Computed values

According to PBE0, AlN (cell parameters taken from GaN) has a computed VBM–CBM gap of 5.57 eV. When unstrained AlN (P63mc) is measured, the band gap is 6.1 eV (direct).

At the HSE06@PBE level, HgBaGeSe4 (space group Ama2) ([001], [010] shear strain component = +5.4%) shows a computed VBM–CBM gap of 2.20 eV. In the lab, unstrained HgBaGeSe4 (orthorhombic, Ama2) shows a band gap of 2.49 eV.

According to vdW-DF-cx, L12 Pt3Mn has a computed VBM–CBM gap of 0.00 eV.

According to PBE, zinc-blende CuCl (space group F-43m) (+4.5% uniaxial strain along [110], other dimensions held) has a computed VBM–CBM gap of 0.44 eV. When unstrained CuCl (F-43m) is measured, the band gap is 3.3 eV (at the zone centre).

According to rev-vdW-DF2, MoSeTe (space group P63mc) (at 8 GPa) has a computed VBM–CBM gap of 0.33 eV.

According to HSE06@PBE, Cd2RbCsF6 (space group Fm-3m) (uniaxial [111] strain of -2%) has a computed VBM–CBM gap of 5.10 eV.

At the PBE level, ordered In0.75Ga0.25P (space group R3m) shows a computed VBM–CBM gap of 0.38 eV. Experiment gives In0.75Ga0.25P (P63mc) a band gap of 1.6 eV (nanostructure, 10 K, photoluminescence assigned to band-to-band emission).

At the revPBE+D3(BJ) level, beta-Si3N4 (space group P63/m) shows a computed VBM–CBM gap of 4.28 eV. As measured, Si3N4 (Fd-3m) has a band gap of 5.05 eV.

At the GW (G0W0 from LDA) level, ordered W0.5Mo0.5S2 (space group P-6m2) (at a pressure of 1.5 GPa) shows a computed VBM–CBM gap of 1.11 eV. In the lab, W0.5Mo0.5S2 (alloy, P63/mmc) at ambient pressure shows a band gap of 1.4 eV (photoluminescence at ambient conditions).

According to LDA, NbReSTe3 (space group P3m1) has a computed VBM–CBM gap of 0.00 eV.

According to rev-vdW-DF2, TiVGe2Si2 (space group F222) (cell parameters taken from HfTiGe2Si2) has a computed VBM–CBM gap of 0.00 eV.

At the HSEsol level, TiBaO3 (space group C222_1) shows a computed VBM–CBM gap of 3.41 eV. In the lab, TiBaO3 (tetragonal, P4mm) shows a band gap of 3.3 eV.

At the HSE03 level, alpha-BeCl2 (space group Ibam) shows a computed VBM–CBM gap of 7.64 eV.

At the PBEsol level, Ni2PtIrSi4 (space group Pm) ((100) in-plane biaxial strain of +1.2%) shows a computed VBM–CBM gap of 0.00 eV.

At the PBE0@PBE level, NbNO (space group I4_1md) shows a computed VBM–CBM gap of 3.09 eV. Measurements on NbNO (P21/c) find an optical gap of 2.1 eV (at an unstated temperature, on a film).

At the HSE06@PBE level, rock-salt SrSe (space group Fm-3m) shows a computed VBM–CBM gap of 3.16 eV. As measured, it has a band gap of 3.81 eV (single crystal, optical spectra).

At the GW (G0W0 from PBE) level, cubic TiSrO3 (space group Pm-3m) ((110) in-plane biaxial strain of -1.2%) shows a computed VBM–CBM gap of 3.20 eV. In the lab, unstrained TiSrO3 (Pm-3m) shows a band gap of 3.2 eV (powder, photoelectrochemical photocurrent spectrum).

At the rVV10 level, ScB2N3 (space group Fmm2) shows a computed VBM–CBM gap of 0.99 eV.

At the PBE level, a free-standing 2D crystal of MoS2 (uniaxial strain εyy = +1%, y in-plane and ⊥ shortest lattice vector) shows a computed VBM–CBM gap of 1.59 eV.

At the HSE06@PBE level, spinel In2CdO4 (space group Fd-3m) shows a computed VBM–CBM gap of 2.50 eV.

According to PBE, Cr2BiYO6 (space group R3) ((0001) in-plane biaxial strain of +2.4%) has a computed VBM–CBM gap of 0.94 eV.

According to rev-vdW-DF2, ZnGeO2 (space group P4mm) (at a pressure of 1 GPa) has a computed VBM–CBM gap of 1.62 eV.

At the HSE06 level, ScPb2TaO6 (space group Amm2) (+1.2% biaxial strain in the (010) plane) shows a computed VBM–CBM gap of 3.92 eV.

At the PBEsol level, In6P5As (space group Pm) (+3% biaxial strain in the (001) plane) (remark: doubtful: the gap is so narrow that the bands may be crossed or inverted) shows a computed VBM–CBM gap of 0.10 eV.

At the SCAN level, CsCl-type ZnMn shows a computed VBM–CBM gap of 0.00 eV.

At the HSE06 level, a free-standing 2D crystal of W3S5Te shows a computed VBM–CBM gap of 2.22 eV.

At the LDA level, Pb3CGe2 (space group I-4m2) shows a computed VBM–CBM gap of 0.00 eV.

According to PBE+D3(BJ), Al3Ga2Sb2As3 (space group R3m) has a computed VBM–CBM gap of 0.00 eV.

According to GLLB-SC, SnSSe (space group P3m1) (P3m1 ordering, 20% unlike pairs) has a computed VBM–CBM gap of 1.42 eV. Measurements on SnSSe (alloy, P-3m1) find a band gap of 1.59 eV (nanostructure, diffuse reflectance).

According to PBEsol, AlGa2N3 (space group P3m1) ((10-10) in-plane biaxial strain of +2.4%) has a computed VBM–CBM gap of 1.82 eV. Experimentally, AlGa2N3 (alloy, P63mc) has a band gap of 4.09 eV (film, photoluminescence peak).

According to GFN1-xTB (tight binding), TiO2 (space group P3_121) ((0001) in-plane biaxial strain of +1%) has a computed VBM–CBM gap of 3.13 eV. Measurements on unstrained TiO2 (anatase, I41/amd) find a band gap of 3.2 eV.

At the HSE06 level, rhombohedral GeTe ((0001) in-plane biaxial strain of -1.6%) shows a computed VBM–CBM gap of 0.41 eV. In experiments on unstrained GeTe (R3m), the optical gap is 0.8 eV (crystalline, approximate absorption edge, probably Burstein-shifted above the true gap).